First-principles data

Compound & Symmetry & System & Method & Remark & Result & experiment \\
\hline
tetragonal HfZr$_{2}$TiO$_{8}$ & P-42m & - & SCAN & doubtful & directional harmonic mean hole mass ⟨1/m$_{h}$*⟩⁻¹ 2.442 m₀ & - \\
tetragonal Fe$_{7}$Co$_{4}$Pt$_{3}$ & P4/mmm & - & RPBE & doubtful: it includes the strain energy of another functional's geometry & formation energy -0.14 eV atom⁻¹ & - \\
orthorhombic Ti$_{2}$NF$_{2}$I & Pmmm & - & SevenNet-0 (machine-learned potential) & without LO-TO splitting & ω$_{max}$(Γ) 529 cm-1 & - \\
L12 NaPb$_{3}$ & - & - & AM05 & - & compression modulus 33 GPa & - \\
MgHgS2 & P-4m2 & - & GGA-PBEsol & doubtful & total (electronic + ionic) dielectric constant 12.1 & - \\
hexagonal Nb$_{3}$Te$_{4}$ & P6$_{3}$/m & +1.5% biaxial strain in the (0001) plane, other dimensions held & GGA-PBEsol & - & DOS near E$_{F}$ (about ±0.4 eV) 0.441 states/eV per atom & - \\
tetragonal BaSrScTaO$_{6}$ & P4$_{2}$/mmc & - & MACE-MPA-0 (machine-learned potential) & - & atomic volume 14.0 Å3/atom & - \\
BaTiO3 & Amm2 & +2.4% biaxial strain in the (001) plane & r²SCAN & - & calculated min. direct gap 2.898 eV & unstrained BaTiO3 (tetragonal, P4mm): smallest direct gap 3.13 eV (single crystal, 298 K, from k^2 extrapolation, optical absorption edge) \\
orthorhombic Rb$_{4}$Mn$_{3}$CuF$_{12}$ & Amm2 & - & PBE+U & - & net magnetization 0.20 μB per atom & - \\
thortveitite-type Mg2As2O7 & C2/m & -3% biaxial strain in the (010) plane & GGA-PBE & - & atomic volume 11.9 Å3/atom & unstrained Mg2As2O7 (C2/m): volume 11.77 Å³/atom (diffraction) \\
cubic NiO$_{2}$ & Fd-3m & - & r2SCAN0 & - & calculated bandgap energy 3.60 eV & - \\
tetragonal Ba$_{4}$CaCr$_{5}$O$_{15}$ & P4/m & - & PBE+U & - & atomic volume 12.3 Å3/atom & - \\
monoclinic Mg$_{3}$CdCo$_{2}$Te$_{6}$ & Pm & - & SevenNet-l3i5 (machine-learned potential) & - & compression modulus 34 GPa & - \\
monoclinic Mg$_{2}$GaAl$_{3}$O$_{8}$ & Cm & - & PBE0@PBE & - & calculated min. direct gap 5.845 eV & - \\
Li3SeS2 & P4/mmm & at 10 GPa & PET-OMat-S (machine-learned potential) & - & atomic volume 13.6 Å3/atom & - \\
cubic SnSi$_{3}$Ge$_{4}$ & P-43m & -1% biaxial strain in the (001) plane & GFN1-xTB (tight binding) & - & atomic volume 23.8 Å3/atom & - \\
tetragonal SnO & - & +0.5% biaxial strain in the (001) plane & LDA & - & DOS near E$_{F}$ (about ±0.2 eV) 0.046 states/eV per atom; strain energy per atom 0.407 meV per atom; half-trace of the in-plane stress tensor (compression negative) 0.937 GPa & - \\
trigonal PbSiGe$_{2}$ & P3m1 & -1.5% biaxial strain in the (0001) plane & r²SCAN & doubtful & avg. Fermi velocity v$_{F}$ 4.723 10⁵ m/s & - \\
tetragonal Li$_{2}$TaNbO$_{6}$ & P4/m & - & GGA-PBE & - & conduction-band effective mass 0.46 m₀ & - \\
hexagonal TaSTe & P-6m2 & - & rev-vdW-DF2 & - & DOS near E$_{F}$ (about ±0.2 eV) 1.105 states/eV per atom & - \\
Ti2TaRh6Pt3 & Pmm2 & - & PET-OMat-S (machine-learned potential) & - & atomic volume 14.7 Å3/atom & - \\
Rb3AuO2 & R-3c & - & MACE-MPA-0+D3(BJ) (machine-learned potential) & - & atomic volume 25.0 Å3/atom & - \\
tetragonal PbTiO$_{3}$ & - & +1% biaxial strain in the (001) plane & GGA-PBE & - & total (electronic + ionic) dielectric constant 36.8 & unstrained PbTiO3 (tetragonal perovskite, P4mm): static permittivity 200 (298 K) \\
cubic MgZn$_{3}$O$_{4}$ & P-43m & +3% uniaxial strain along [001] & PET-MAD-S 1.6+D3(BJ) (machine-learned potential) & - & strain energy per atom 1.911 meV per atom; σ (uniaxial, tension positive) 1.854 GPa & - \\